First-principles data

We ran GFN1-xTB (tight binding) on SnSi7C8 (Pm) ((001) in-plane biaxial strain of -0.75%) and found that its V/N is 11.4 Å³ per atom.
When HfS2 (Fd-3m) is calculated with PET-OMat-S (machine-learned potential), the V/N is 23.2 Å³ per atom.
When ZnIn2S4 (I-4) is calculated with SevenNet-l3i5 (machine-learned potential), the formation enthalpy is -0.64 eV atom⁻¹.
We ran PET-OMat-S (machine-learned potential) on MgAl2S2Se2 (C2) and found that its B_0 is 36 GPa.
We ran PBE+D3(BJ) on LiGeH3O3 (Pna21) and found that its density is 2.702 g/cm3, its average nearest-neighbor distance is 1.410 Å, its unit-cell parameter a is 10.75 Å, its cell length b is 5.884 Å, its unit cell dimension c is 5.077 Å and its average Ge-site bond length (first coordination sphere) is 1.521 Å.
We ran PET-MAD-S 1.6+D3(BJ) (machine-learned potential) on marcasite-type RuSb2 (Pnnm) and found that its lowest ω_opt(Γ) (< 0 if imaginary) is 91.44 1/cm.
When fcc Ni is calculated with r2SCAN, the c12 is 170.8 GPa, the c44 is 146.2 GPa and the maximum local spin moment is 0.831 μ_B. As measured, Ni (Fm-3m) has a C12 of 150 GPa (fcc, single crystal), a C44 of 123.5 GPa (10 MHz pulse-echo) and an ordered moment of 0.62 μB (for Ni, neutron scattering).
We ran PBEsol on InGaNAs (R3m) ((11-20) in-plane biaxial strain of +1%) and found that its unit-cell parameter a is 3.622 Å, its unit cell dimension c is 20.04 Å, its density is 6.049 g/cm3, its average nearest-neighbor distance is 2.237 Å, its shortest N–neighbor distance in the first coordination shell is 2.118 Å and its longest center-to-vertex distance in the N coordination polyhedron is 2.173 Å.
We ran LDA on ZrMoO5 (Pm) (remark: doubtful: it includes the strain energy of another functional's geometry) and found that its formation enthalpy is -2.77 eV atom⁻¹.
When In2GaAlO6 (P-6m2) (ε_biax = -2.25% in the (0001) plane, all other strains zero) is calculated with GW (G₀W₀@PBE), the computed band gap E_g is 3.99 eV.
We ran PBEsol on MnSi (P63/mmc) (atoms initially in the NiAs-type arrangement) and found that its density is 6.093 g/cm3, its average nearest-neighbor distance is 2.363 Å, its unit-cell parameter a is 2.720 Å, its unit cell dimension c is 7.064 Å and its shortest interatomic distance involving Mn is 2.363 Å. In experiments on MnSi (cubic, P213), the density is 5.9 g/cm³.
We ran PBE on hcp Tl (ε_biax = +1% in the (0001) plane, all other strains zero) and found that its electronic DOS in a window of about ±0.2 eV centered on the Fermi energy is 0.458 states/eV per atom, its average v_F is 10.26 10⁵ m/s, its E_strain is 0.954 meV/atom and its average in-plane stress (tensile positive) is 0.547 GPa.